Computed values

Task: estimate the DFT (r2SCAN) result for BiGaO<sub>6</sub>Te [P312].
Answer: net spin moment 0.00 μB/atom

Task: estimate the DFT-PBE result for B<sub>6</sub>Nb<sub>3</sub>Ta<sub>2</sub> [Cmmm].
Answer: ρ 9.84 g/cc, signed distance to the hull of all other phases (positive above) 1 meV/atom, atomization energy per atom 7.60 eV per atom and electronic density of states at the Fermi level N(E<sub>F</sub>) 0.26 per eV per atom

Q: What does r²SCAN+U give for CuNi<sub>4</sub>O<sub>8</sub> [C2/m]?
A: The maximum local magnetic moment is 1.57 Bohr magnetons, the magnetic polarization J is 0.09 T and the abs(P(E<sub>F</sub>)) is 99 %.

Task: estimate the hybrid DFT (HSE06) result for metacinnabar (HgS).
Answer: theoretical smallest direct gap 0.39 eV
In experiments on HgS (F-43m), the optical gap is 0.54 eV (film, absorption edge from transmission and reflection).